Calculated properties

CsSc3Te5 in P21/m was studied in r2SCAN+rVV10, where its mean atomic volume equals 32.8 Å3/atom.
IrGa2 in Fm-3m was studied in r2SCAN, where its mean atomic volume equals 16.9 Å3/atom. In the lab, IrGa2 (Cmcm) shows a volume of 15.32 Å³/atom (diffraction).
Within r2SCAN+rVV10, CsAgZrTe2S in Cmcm is found to have a mean atomic volume of 30.2 Å3/atom.
Within r2SCAN, CaMgS2 in R-3m is found to have a mean atomic volume of 20.2 Å3/atom.